First-principles data

1. delafossite CuScO2 (R-3m): DFT (r2SCAN) formation energy per atom -2.59 eV/atom
2. Ti2ZnN (Cmcm): isotropic Eliashberg theory in r2SCAN Tc obtained from the isotropic Eliashberg equations with the r²SCAN functional 0.9 K
3. EuCu3Fe4O12 (Im-3): DFT (r2SCAN) net magnetic moment μ 0.38 μ_B/atom
4. Zr8Ru3Zn (P422): DFT (r2SCAN) net magnetic moment μ 0.00 μ_B/atom
5. rhombohedral BiFeO3: r2SCAN+U atomic volume 12.5 Å³/atom [experiment: volume = 12.36 Å³/atom (296 K, diffraction)]
6. D03 Mn3Si: DFT (r2SCAN) density 7.12 g/cm3, cohesion energy 3.79 eV/atom, density of states at the Fermi level 0.52 per eV per atom [experiment: density = 6.6 g/cm³ (cubic)]
7. Li3CaCuN2 (Imma): the RPA on the volume (on r2SCAN's orbitals) V0 (RPA) 12.83 Å³/atom
8. NaSi3BO8 (P-1): hybrid DFT (HSE06) calculated bandgap 7.27 eV
9. ScCuSi (Pnma), (210) face: DFT (r2SCAN) WF 4.14 eV
10. alpha-AgGaO2: r2SCAN+rVV10 shear modulus G 48 GPa, Young's modulus E 132 GPa
11. YNiC (P4_2/mmc), compare: mixture: RPBE RPBE equilibrium volume 15.63 Å³/atom, energy of formation E_f at the RPBE level -0.388 eV/atom
12. monoclinic Cu2SiS3: derived from DFT (r2SCAN) energy gap Eg of the r²SCAN calculation used as input to G₀W₀ 1.61 eV